Pb3Cd2S3Te2 in Cm was studied in DFT (PBEsol), where its unit-cell edge length a equals 7.279 Å, its unit cell dimension b equals 4.203 Å and its cell parameter along the c axis equals 17.20 Å.

InI in Cmcm was studied in DFT (PBEsol), where its unit-cell edge length a equals 4.740 Å, its unit cell dimension b equals 12.43 Å, its cell parameter along the c axis equals 4.670 Å, its ρ equals 5.837 g cm⁻³, its average nearest-neighbour interatomic distance equals 3.200 Å and its shortest interatomic distance equals 3.200 Å. As measured, it has a = 4.763, b = 12.781, c = 4.909 Å (diffraction, on the paper's own axes) and a density of 5.32 g/cm³ (orthorhombic, 298 K).

A S-on-P substitution (SP) in MoP in P3m1 (under -0.8% of biaxial strain in the (0001) plane, 1 in 18) was studied in DFT (PBE), where its unit-cell edge length a equals 3.215 Å, its cell parameter along the c axis equals 3.208 Å, its avg. dopant–NN distance (6 neighbors) equals 2.451 Å and its atomic volume change ΔΩ/Ω<sub>0</sub> equals -0.093 %.

Within DFT (PBE), HfZr3O8 in Pmm2 is found to have a unit-cell edge length a of 3.615 Å, a unit cell dimension b of 7.227 Å and a cell parameter along the c axis of 5.267 Å.

Within DFT (PBEsol), CoNiAl2 in P4/mmm is found to have a unit-cell edge length a of 2.833 Å, a cell parameter along the c axis of 5.766 Å, a ρ of 6.158 g cm⁻³, an average nearest-neighbour interatomic distance of 2.463 Å and a shortest interatomic distance of 2.457 Å.

Within r2SCAN meta-GGA, a N-on-C substitution (NC) (next to 3 Mo and 3 Nb) in Mo<sub>2</sub>Nb<sub>3</sub>TiC<sub>3</sub> in P3m1 (8.33% N) is found to have a unit-cell edge length a of 3.091 Å, a cell parameter along the c axis of 14.49 Å, an avg. dopant–NN distance (6 neighbors) of 2.148 Å and an atomic volume change ΔΩ/Ω<sub>0</sub> of -0.157 %.

Cl substituting for S (site 1 of 4) in InGa3S4 in P3m1 (2.78% Cl) was studied in PBE+D3(BJ), where its unit-cell edge length a equals 3.669 Å, its cell parameter along the c axis equals 15.53 Å, its avg. dopant–NN distance (3 neighbors) equals 2.546 Å and its atomic volume change ΔΩ/Ω<sub>0</sub> equals 0.359 %.

Within DFT (PBEsol), a C-on-N substitution (CN) (4-fold site) in MgSiN<sub>2</sub> in R3m (25% C) is found to have a unit-cell edge length a of 3.051 Å, a cell parameter along the c axis of 16.51 Å, a mean distance between the dopant and the closest atom of 1.762 Å and an atomic volume change ΔΩ/Ω<sub>0</sub> of 2.256 %.

PbGeSi8 in Cm was studied in DFT (PBE), where its unit-cell edge length a equals 6.884 Å, its unit cell dimension b equals 3.972 Å, its cell parameter along the c axis equals 16.56 Å, its ρ equals 3.736 g cm⁻³, its average nearest-neighbour interatomic distance equals 2.398 Å and its average nearest-neighbor distance around Pb (CN = 4) equals 2.606 Å.

An Ag-on-Au substitution (AgAu) (site 2 of 3) in ZnAu<sub>5</sub>Pt<sub>6</sub> in P-6m2 (20% Ag) was studied in DFT (PBEsol), where its unit-cell edge length a equals 2.779 Å, its cell parameter along the c axis equals 27.99 Å, its avg. dopant–NN distance (12 neighbors) equals 2.814 Å and its atomic volume change ΔΩ/Ω<sub>0</sub> equals -0.314 %.

Within DFT (PBEsol), an isolated sheet of ScSbSe<sub>2</sub>S is found to have a unit-cell edge length a of 3.878 Å, an average nearest-neighbour interatomic distance of 2.659 Å, an out-of-plane distance between the outermost atoms of 6.363 Å and an average nearest-neighbor distance around S (CN = 3) of 2.490 Å.

A Ge-on-As substitution (GeAs) (site 2 of 4) in ordered Ga<sub>0.2</sub>Al<sub>0.8</sub>P<sub>0.2</sub>As<sub>0.8</sub> in R3m (1 in 16) was studied in DFT (PBE), where its unit-cell edge length a equals 4.015 Å, its cell parameter along the c axis equals 49.49 Å, its avg. dopant–NN distance (4 neighbors) equals 2.475 Å and its atomic volume change ΔΩ/Ω<sub>0</sub> equals 0.189 %.

Within DFT (PBEsol), an In-on-Si substitution (InSi) (next to 8 Mo and 2 Si) in tetragonal Mo<sub>5</sub>Si<sub>3</sub> in I4/mcm (8.33% In) is found to have a unit-cell edge length a of 9.675 Å, a cell parameter along the c axis of 4.908 Å, an avg. dopant–NN distance (10 neighbors) of 2.668 Å and an atomic volume change ΔΩ/Ω<sub>0</sub> of 2.105 %.

Within DFT (PBE), a Mo-on-Hf substitution (MoHf) in ordered Hf<sub>0.5</sub>Zr<sub>0.5</sub>W<sub>2</sub> in F-43m (1 in 4) is found to have a unit-cell edge length a of 7.608 Å, an avg. dopant–NN distance (16 neighbors) of 3.180 Å and an atomic volume change ΔΩ/Ω<sub>0</sub> of -1.015 %.

Within DFT (PBE), rhombohedral GaLaO<sub>3</sub> is found to have a unit-cell edge length a of 5.599 Å and a cell parameter along the c axis of 13.46 Å. Experiment gives GaLaO3 (R-3c) a = 5.579, c = 13.54 Å (high-temperature, LaAlO3 type, high-temperature phase, hexagonal axes).

CuMgAs in P4/nmm was studied in DFT (PBEsol), where its unit-cell edge length a equals 3.958 Å, its cell parameter along the c axis equals 6.245 Å, its ρ equals 5.525 g cm⁻³, its average nearest-neighbour interatomic distance equals 2.577 Å and its shortest interatomic distance equals 2.532 Å. Experiment gives it a = 3.95, c = 6.22 Å (Cu2Sb type).